[HISS] orthorhombic perovskite lanthanum gallate, substitutional S impurity at the O site (S_O) (site 2 of 2), 1 of 24 replaced: theoretical maximum bandgap in the neighbourhood of the Fermi energy = 5.499 eV, theoretical ε(lowest unoccupied) − ε(highest occupied) = 5.499 eV; vs experiment: undoped LaGaO3 (Pnma): band gap = 4.4 eV
[vdW-DF-cx] Ba₃HfSn₂O₉ (space group P3̄m1), substitutional vanadium impurity at the Sn site, 1 of 6 replaced: theoretical maximum bandgap in the neighbourhood of the Fermi energy = 2.046 eV, theoretical ε(lowest unoccupied) − ε(highest occupied) = 0.000 eV
[r2SCAN+rVV10] LuH₂Br, neutral H vacancy (V_H) (10-fold site) in a sheet, 32-atom simulation cell (remark: doubtful: the moment doesn't fit the electron count, so bands are partly filled on this k-mesh): theoretical maximum bandgap in the neighbourhood of the Fermi energy = 1.294 eV, theoretical ε(lowest unoccupied) − ε(highest occupied) = 0.000 eV
[HSE] thallium metaphosphate (TlPO₃) (space group P2₁/c), neutral O vacancy (V_O) (site 3 of 3), 40-atom simulation cell: theoretical maximum bandgap in the neighbourhood of the Fermi energy = 4.890 eV, theoretical ε(lowest unoccupied) − ε(highest occupied) = 4.890 eV
[GGA-PBEsol] Y₂Sc₃InN₆ (space group Pmmm), substitutional Al impurity at the In site (Al_In), 1 of 4 replaced: theoretical maximum bandgap in the neighbourhood of the Fermi energy = 0.380 eV, theoretical ε(lowest unoccupied) − ε(highest occupied) = 0.380 eV
[HSE] LaScTl2Se4 (space group P2/m), Zn substituting for Tl (site 2 of 2), 1 in 8: theoretical maximum bandgap in the neighbourhood of the Fermi energy = 0.740 eV, theoretical ε(lowest unoccupied) − ε(highest occupied) = 0.657 eV, net spin magnetic moment per cell = 1 μ_B, largest single-site spin moment (m_max) = 0.245 μ_B
[HSE] β-yttrium disilicate (space group C2/m), substitutional Hf impurity at the Y site (Hf_Y), 1 of 6 replaced: theoretical maximum bandgap in the neighbourhood of the Fermi energy = 5.303 eV, theoretical ε(lowest unoccupied) − ε(highest occupied) = 1.012 eV, net spin magnetic moment per cell = 1 μ_B, largest single-site spin moment (m_max) = 0.595 μ_B
[r²SCAN] sodium tetrathiotantalate (Na₃TaS₄) (space group I4̄2m), substitutional Cd impurity at the Na site (Cd_Na) (site 1 of 2), 1 of 15 replaced: theoretical maximum bandgap in the neighbourhood of the Fermi energy = 2.451 eV, theoretical ε(lowest unoccupied) − ε(highest occupied) = 0.134 eV
[HSE] ZnIn₂S₂Se₂ (space group P1), substitutional Cl impurity at the S site (Cl_S) (site 2 of 2), 1 of 10 replaced: theoretical maximum bandgap in the neighbourhood of the Fermi energy = 2.013 eV, theoretical ε(lowest unoccupied) − ε(highest occupied) = 0.000 eV
[B3LYP] orthorhombic barium titanate, substitutional Cr impurity at the Ti site (Cr_Ti), 1 of 8 replaced (remark: doubtful: the cell isn't fully relaxed): theoretical maximum bandgap in the neighbourhood of the Fermi energy = 2.875 eV, theoretical ε(lowest unoccupied) − ε(highest occupied) = 2.875 eV, net spin magnetic moment per cell = 2 μ_B, largest single-site spin moment (m_max) = 1.672 μ_B; vs experiment: BaTiO3 (P4mm): band gap = 3.3 eV (n-type)
[revPBE0] stannite CZTS, substitutional Hf impurity at the Sn site (Hf_Sn), with 12.5% hafnium (remark: doubtful: the k-mesh, or the interpolation on it, may be too coarse): theoretical maximum bandgap in the neighbourhood of the Fermi energy = 2.185 eV, theoretical ε(lowest unoccupied) − ε(highest occupied) = 2.185 eV
[LDA] chalcopyrite silver gallium telluride, substitutional Hg impurity at the Ga site (Hg_Ga), 1 of 8 replaced: theoretical maximum bandgap in the neighbourhood of the Fermi energy = 0.210 eV, theoretical ε(lowest unoccupied) − ε(highest occupied) = 0.000 eV; vs experiment: undoped AgGaTe2 (chalcopyrite, I-42d): band gap = 1.32 eV (direct)
[r2SCANh] Sn₂GeSeTe₂ (space group P3m1), neutral Se vacancy (V_Se) (next to 3 Ge and 3 Sn), 48-atom simulation cell: theoretical maximum bandgap in the neighbourhood of the Fermi energy = 0.288 eV, theoretical ε(lowest unoccupied) − ε(highest occupied) = 0.217 eV
[HSE] MgZn₅S₃Te₃ (space group P3m1), substitutional Sb impurity at the S site (Sb_S) (site 1 of 3), 1 of 9 replaced: theoretical maximum bandgap in the neighbourhood of the Fermi energy = 1.228 eV, theoretical ε(lowest unoccupied) − ε(highest occupied) = 0.000 eV
[HSE] InGaAl₂P₄ (space group I4̄): theoretical maximum bandgap in the neighbourhood of the Fermi energy = 2.376 eV, theoretical ε(lowest unoccupied) − ε(highest occupied) = 2.376 eV
[HSE] ullmannite-type IrSbSe (space group P2₁3): theoretical maximum bandgap in the neighbourhood of the Fermi energy = 1.957 eV, theoretical ε(lowest unoccupied) − ε(highest occupied) = 1.957 eV
[DD-RSH-CAM] ordered inverse spinel zinc orthotitanate, substitutional Mn impurity at the Zn site (Mn_Zn) (4-fold site), 1 of 8 replaced: theoretical maximum bandgap in the neighbourhood of the Fermi energy = 5.388 eV, theoretical ε(lowest unoccupied) − ε(highest occupied) = 5.388 eV, net spin magnetic moment per cell = 5 μ_B, largest single-site spin moment (m_max) = 4.383 μ_B; vs experiment: undoped Zn2TiO4 (cubic inverse spinel, Fd-3m): optical gap = 3.44 eV (direct Tauc plot, phase assigned within multiphase powder, diffuse reflectance Tauc plot)
[TASK] h-tungsten trioxide (space group P6/mmm), substitutional Cu impurity at the W site (Cu_W), 1 of 6 replaced: theoretical maximum bandgap in the neighbourhood of the Fermi energy = 0.387 eV, theoretical ε(lowest unoccupied) − ε(highest occupied) = 0.000 eV; vs experiment: WO3 (hexagonal, P6/mmm): band gap = 2.74 eV (nanostructure, UV-vis diffuse reflectance)
[MS0] K₂Te₅ (space group C2/m): theoretical maximum bandgap in the neighbourhood of the Fermi energy = 0.516 eV, theoretical ε(lowest unoccupied) − ε(highest occupied) = 0.516 eV
[HSE] NaAg3HfS4 (space group P-43m), Mg substituting for Na, 1 in 4: theoretical maximum bandgap in the neighbourhood of the Fermi energy = 2.197 eV, theoretical ε(lowest unoccupied) − ε(highest occupied) = 0.000 eV
[evGW@r2SCAN] Cs₂TiBr₅I (space group I4mm): theoretical maximum bandgap in the neighbourhood of the Fermi energy = 4.510 eV, theoretical ε(lowest unoccupied) − ε(highest occupied) = 4.510 eV
[r2SCAN+rVV10] La₃Mn₂Sb₃O₁₄ (space group R3̄m), substitutional In impurity at the Mn site (In_Mn) (8-fold site), 1 of 4 replaced (remark: doubtful: the moment doesn't fit the electron count, so bands are partly filled on this k-mesh): theoretical maximum bandgap in the neighbourhood of the Fermi energy = 0.626 eV, theoretical ε(lowest unoccupied) − ε(highest occupied) = 0.000 eV
[HSE03] paratellurite (tellurium dioxide), substitutional Ir impurity at the Te site (Ir_Te), with 12.5% iridium (remark: doubtful): theoretical maximum bandgap in the neighbourhood of the Fermi energy = 1.413 eV, theoretical ε(lowest unoccupied) − ε(highest occupied) = 1.102 eV; vs experiment: undoped TeO2 (P41212): band gap = 3.58 eV (powder, 295 K, diffuse reflectance)
[HSE] CaCu₂SiS₄ (space group I4̄2m), substitutional Co impurity at the Cu site (Co_Cu), 1 of 8 replaced (remark: doubtful): theoretical maximum bandgap in the neighbourhood of the Fermi energy = 2.058 eV
[B3PW91] Y₂C₃N₆ (space group C2/m), substitutional As impurity at the C site (As_C) (site 2 of 2), 1 of 9 replaced: theoretical maximum bandgap in the neighbourhood of the Fermi energy = 1.904 eV, theoretical ε(lowest unoccupied) − ε(highest occupied) = 1.904 eV, net spin magnetic moment per cell = 1 μ_B, largest single-site spin moment (m_max) = 0.255 μ_B
[HISS] delafossite ScCuO₂ (space group R3̄m): theoretical maximum bandgap in the neighbourhood of the Fermi energy = 4.543 eV, theoretical ε(lowest unoccupied) − ε(highest occupied) = 4.543 eV; vs experiment: optical gap = 3.88 eV (3-layer polytype, powder, UV-vis absorption spectra)
[HSE] MgCdHg₂Se₄ (space group I4̄2m), substitutional Cu impurity at the Cd site (Cu_Cd), 1 of 4 replaced: theoretical maximum bandgap in the neighbourhood of the Fermi energy = 0.960 eV, theoretical ε(lowest unoccupied) − ε(highest occupied) = 0.000 eV
[GGA-PBEsol] MgBeSi2As4 (space group I-4), Ga substituting for Si (site 2 of 2), 1 in 10: theoretical maximum bandgap in the neighbourhood of the Fermi energy = 1.080 eV, theoretical ε(lowest unoccupied) − ε(highest occupied) = 0.000 eV
[HSE] BeCdSe₂ (space group Pmn2₁), substitutional B impurity at the Be site (B_Be), 1 of 8 replaced: theoretical maximum bandgap in the neighbourhood of the Fermi energy = 2.017 eV, theoretical ε(lowest unoccupied) − ε(highest occupied) = 0.000 eV
[r2SCAN+D3(BJ)-ATM] Hf₂ZrTiS₈ (space group P3m1), neutral S vacancy (V_S) (site 8 of 8), 36-atom simulation cell (remark: doubtful: the moment doesn't fit the electron count, so bands are partly filled on this k-mesh): theoretical maximum bandgap in the neighbourhood of the Fermi energy = 0.309 eV, theoretical ε(lowest unoccupied) − ε(highest occupied) = 0.000 eV
[r²SCAN] Be₂Zn₂STe₃ (space group P4̄m2), substitutional Au impurity at the Be site (Au_Be), 1 of 8 replaced: theoretical maximum bandgap in the neighbourhood of the Fermi energy = 1.503 eV, theoretical ε(lowest unoccupied) − ε(highest occupied) = 0.000 eV
[HSE] GeSi₁₁ (space group P31m), neutral Si vacancy (V_Si) (site 5 of 5), 36-atom simulation cell: theoretical maximum bandgap in the neighbourhood of the Fermi energy = 0.225 eV, theoretical ε(lowest unoccupied) − ε(highest occupied) = 0.000 eV